Within LDA, tetragonal barium tin oxide (BaSnO$_3$) in I4/mcm, no. 140 is found to have a calculated widest gap near the Fermi level of 0.495 eV and a calculated gap between filled and empty levels of 0.495 eV. As measured, BaSnO3 (cubic perovskite, Pm-3m) has a band gap of 2.99 eV (single crystal, 300 K, optical absorption).
$\mathrm{Ir_{Sn}}$ in tetragonal tin sulfide (SnS$_2$) in I4$_1$/amd, no. 141 (substituted fraction x = 1/8) was studied in r2SCAN, where its lattice constant a equals 7.356 Å, its lattice constant c equals 10.39 Å, its mean distance from the doped site to its 6 nearest neighbours equals 2.376 Å and its change in volume per atom equals -1.155 %.
SrAlGaS4 in I222 was studied in PBEsol, where its static permittivity equals 10.
Within r2SCAN, hexagonal magnesium aluminum boride (MgAlB$_4$) in P6/mmm, no. 191 is found to have a density of states within about 0.4 eV of the Fermi level of 0.109 states/eV per atom.